* CdMg3O6Zn2 (space group Cm, no. 8), biaxial ε∥ = -1%, (001) plane: PBEsol electron effective mass m* 0.24 mₑ
* Ge5SSeTe3 (space group Cm), +2% uniaxial strain along [010]: LDA volume per atom 23.9 Å^3/atom
* Cr8FeMn3O16 (space group Cm, no. 8): PBE+U formation energy -2.29 eV per atom
* Ge2Ir2Tl (space group P-3m1, no. 164): optB86b-vdW density of states at the Fermi level 0.251 states/eV per atom
* HgMnS2 (space group Cm, no. 8): r2SCAN0 largest atomic spin magnetic moment 4.457 μ_B
* hcp Mg (space group P6_3/mmc, no. 194), biaxial ε∥ = -2%, (0001) plane: EAM (force field) (remark: without LO-TO splitting) top zone-centre optical mode 324 1/cm; vs experiment: unstrained Mg (hcp, P63/mmc): highest zone-centre phonon 7.23 THz (290 K, Γ3+ mode, from force-constant fit to measured phonon data)
* polar orthorhombic O2Zr, -1.6% strain applied along the [001] axis: rigid-ion Morse (force field) volume per atom 11.3 Å^3/atom; vs experiment: unstrained O2Zr (Pca21): volume 11.28 Å³/atom (diffraction)
* Gd3LaS6 (space group P3m1, no. 156): MACE-MPA-0 (machine-learned potential) volume per atom 24.9 Å^3/atom
* wurtzite ZnO (space group P63mc): rigid-ion Morse (force field) polycrystalline shear modulus in the Voigt-Reuss-Hill approximation 39.18 GPa, Young's modulus (Voigt–Reuss–Hill average) 108.2 GPa, elastic stiffness coefficient c11 213.2 GPa, elastic stiffness coefficient c12 140.1 GPa, elastic stiffness coefficient c13 121.1 GPa, elastic stiffness coefficient c33 178.0 GPa; vs experiment: shear modulus 46.3 GPa (wurtzite, single crystal, 298 K, Hill average from single-crystal constants, ultrasonic pulse), Young's modulus 123.6 GPa (single crystal, 298 K), C11 209 GPa (zincite, single crystal, 298 K), C12 121.1 GPa (zincite, single crystal, 298 K), C13 105.1 GPa (single crystal), C33 210.9 GPa (single crystal, 300 K)
* SnSiO4 (space group I-4), -0.5% biaxial strain in the (110) plane: HSE06@PBE calculated energy gap 5.06 eV
* AgCuO (space group Cmme, no. 67), +2% strain along [001], no Poisson relaxation: LAK calculated energy gap 0.74 eV
* Ge3S2Se (space group P-3m1, no. 164): PBEsol bulk modulus K 70 GPa